TiAl2 intermetallic (Cmmm) | EAM (force field) | cell volume per atom: 16.6 Å³/atom; vs measured: volume = 16.09 Å³/atom (diffraction)